NbSiC2 in P63mc was studied in DFT-r2SCAN, where its electronic density of states near the Fermi level (within about 0.2 eV) equals 0.415 states/eV per atom.

Within DFT-PBE, InGaP2(11-20) surface in P3m1 (8.1 Å thick) is found to have a ⟨dNN⟩ of 2.405 angstrom, a vertical distance between the film's topmost and bottommost nuclei of 6.735 angstrom and a shortest interatomic distance of 2.326 angstrom.

HfNbC2(110) surface in P4/mmm (4.6 Å thick) was studied in DFT (LDA), where its work function equals 3.54 eV.

Within MACE-MPA-0 (machine-learned potential), InAl2GaO6 in R3 is found to have a Debye temperature from elastic wave velocities of 647.8 K.

Within DFT-PBEsol, a neutral Ge-on-Te antisite (site 1 of 2) in Ge7SeTe6 in R3 (28-atom cell, from the pure elements) (remark: doubtful) is found to have a formation energy E_f of 1.07 eV.

A neutral H interstitial (H_{i}) in TaNbGa6 in C2/m (24-atom supercell) was studied in DFT-r2SCAN, where its electronic density of states near the Fermi level (within about 0.4 eV) equals 0.233 states/eV per atom.

Within Stillinger-Weber (force field), Cd2SeS in P-4m2 is found to have a volume per atom of 26.2 Å³/atom.

Within DFT (LDA), In3Al2As5(11-20) surface in R3m (8.4 Å thick) is found to have an EA of 4.20 eV.

Zr2Ti3Nb in P-6m2 was studied in optB88-vdW (remark: doubtful: it includes the strain energy of another functional's geometry), where its formation enthalpy equals 0.12 eV atom⁻¹.

A two-dimensional crystal of Sb4SeS5 was studied in DFT-PBEsol (remark: doubtful: the cell and its end members may not have kept one structure), where its mixing energy relative to isostructural Sb2S3 and Sb2Se3 sheets equals 1.965 meV per atom.

A neutral Hf monovacancy (VHf) in HfZrO4 in I41/a (vs. pure elements, 24 atoms/cell) was studied in PET-OMat-S+D3(BJ) (machine-learned potential), where its formation energy E_f equals 16.81 eV.

Within DFT (LDA), WMoS2Se2 in Pm (remark: doubtful) is found to have a CBM effective mass of 0.58 m₀.

Within DFT-r2SCAN, HfTa3C4 in R-3m (ε_biaxial = +3%, strain plane (111)) is found to have an electronic density of states near the Fermi level (within about 0.4 eV) of 0.314 states/eV per atom.

CdMgSSe in R3m was studied in DFT-r2SCAN, where its calculated bandgap energy equals 1.93 eV.

Within DFT-PBEsol, a neutral N vacancy (site 3 of 3) in Ta4NbN5 in P-6m2 (40-atom cell, from the pure elements) is found to have a formation energy E_f of 5.11 eV.

Within revPBE, a thin (110)-oriented layer of Al2Cu (around 12 angstroms thick, outermost aluminum swapped out for indium) is found to have an electronic density of states near the Fermi level (within about 0.2 eV) of 0.338 states/eV per atom.

GaAlNAs in P3m1 was studied in DFT-PBE, where its electronic density of states near the Fermi level (within about 0.2 eV) equals 0.142 states/eV per atom and its mean Fermi speed equals 4.041 10⁵ m/s.

A two-dimensional crystal of CuGaO2 in R3m (2-layer) was studied in rev-vdW-DF2 (remark: doubtful), where its work function equals 4.88 eV.

Within DFT-PBE, Mg on the In site (MgIn) in fluorite-type PtIn2 (doped with 25% magnesium) is found to have an electronic density of states near the Fermi level (within about 0.4 eV) of 0.391 states/eV per atom.

Within DFT-PBEsol, a neutral C vacancy (next to 5 Ti and 1 W) in Ti7WC4 in R3m (24-atom cell, from the pure elements) is found to have a formation energy E_f of 2.80 eV.

Within rev-vdW-DF2, a two-dimensional crystal of TiCrS4 in P2/m (1 ML) (remark: doubtful) is found to have a work function of 6.09 eV.

2H-SiC(11-20) surface (H-terminated 9.2 Å slab) was studied in HSE06@PBE, where its calculated direct band gap equals 3.815 eV. When bulk SiC (3C, F-43m) is measured, the smallest direct gap is 6.0 eV (298 K).

The (110) surface of CsCl-type LiAg in Pm-3m (9.0 Å film) was studied in revPBE, where its work function equals 3.21 eV.

Within MACE-MPA-0 (machine-learned potential), NbPS(001) surface in Immm (12.0 Å thick) is found to have a γ_surf of 1.54 J m-2.

Within DFT-PBEsol, Mn2NiPd3Ge3 in Amm2 is found to have a formation enthalpy of -0.30 eV atom⁻¹.

HfSiC2 in P3m1 was studied in DFT-PBEsol, where its calculated largest gap near EF equals 0.998 eV and its calculated energy separation between the highest filled and lowest empty states equals 0.998 eV.

Te on the S site (TeS) in HfSnSSe3 in P3m1 (1 of 4 replaced) was studied in r2SCAN+rVV10 (remark: doubtful: it includes the strain energy of another functional's geometry), where its ΔE_sub equals 0.78 eV.

PbSnSSe in R3m was studied in PET-OMat-S (machine-learned potential), where its bulk modulus K equals 38 GPa.

Within DFT-PBEsol, WS2 in P63/mmc is found to have a direction-averaged hole mass mh (harmonic mean) of 0.628 m₀. Experiment gives WS2 (single layer, P63/mmc) a hole mass of 0.39 m_e (monolayer, film, 300 K, parabolic fit of ARPES bands).

Within r2SCAN+D3(BJ), GaTeCl in Pnnm is found to have a CBM effective mass of 0.48 m₀.

LiPbOI in C2/m was studied in HSE06@PBE, where its calculated largest gap near EF equals 3.260 eV and its calculated energy separation between the highest filled and lowest empty states equals 3.260 eV.

CdSn5O6 in Pm was studied in PBE+D3(BJ), where its average layer-to-layer distance equals 4.683 angstrom.